Simulation summary

We ran PBEsol on VMoSi2 in No. 25 (at the lattice parameters of TiMoSi2) and found that its electrical resistivity at 300 K is 20.9 μΩ-cm. When Ca2BiSb2 in No. 71 (ε_biax = +2.4% in the (100) plane, all other strains zero) is calculated with PBEsol, the minimum optical phonon frequency ω_min at the Γ point (imaginary modes negative) is 51.10 cm-1. When Cs2AgSbCl6 double perovskite in No. 225 is calculated with PBEsol, the atomic volume is 29.5 A^3/atom. When it is measured, the volume is 30.32 Å³/atom (213 K, diffraction). When AgSbF6 in No. 148 is calculated with r²SCAN (remark: doubtful: it relaxed to a cell whose proportions differ from the given one's by over 8%), the calculated band gap Eg is 2.33 eV. When Ta5Ni in C2/m is calculated with BEEF-vdW, the near-Fermi-level density of states (DOS, window half-width ≈ 0.2 eV) is 0.908 states/eV per atom. When ScSnTe in P4/nmm (+0.5% biaxial strain in the (001) plane) is calculated with HSE06, the minimum optical phonon frequency ω_min at the Γ point (imaginary modes negative) is -25.94 cm-1. When Ag2SiSe3 in No. 14 is calculated with PBEsol, the atomic volume is 23.3 A^3/atom. We ran rVV10 on CN2OS2 in No. 19 and found that its minimum optical phonon frequency ω_min at the Γ point (imaginary modes negative) is 48.12 cm-1. We ran PBEsol on BaCrF6 in R-3m (-0.5% biaxial strain in the (0001) plane) and found that its atomic volume is 13.6 A^3/atom. Experiment gives unstrained BaCrF6 (R-3m) a volume of 13.83 Å³/atom (diffraction). We ran r²SCAN on VFeCoGa in F-43m (+1.6% biaxial strain in the (001) plane) (remark: doubtful) and found that its atomic volume is 11.7 A^3/atom. When CuAu-ordered CuAlSe2 in P-4m2 (-1.6% uniaxial strain along [110]) is calculated with LDA (remark: without LO-TO splitting), the highest phonon wavenumber at q = 0 (without LO–TO splitting) is 381 cm-1. When BeO in No. 223 is calculated with G0W0+BSE, the binding energy Eb of the lowest-energy direct exciton is 0.763 eV, the lowest bright exciton energy is 7.573 eV and the index of refraction at 589 nm (excitons included) is 1.628. As measured, BeO (hexagonal, P63mc) has a refractive index of 1.719 (293 K). As measured, BeO (wurtzite, P63mc) has an exciton binding energy of 175 meV.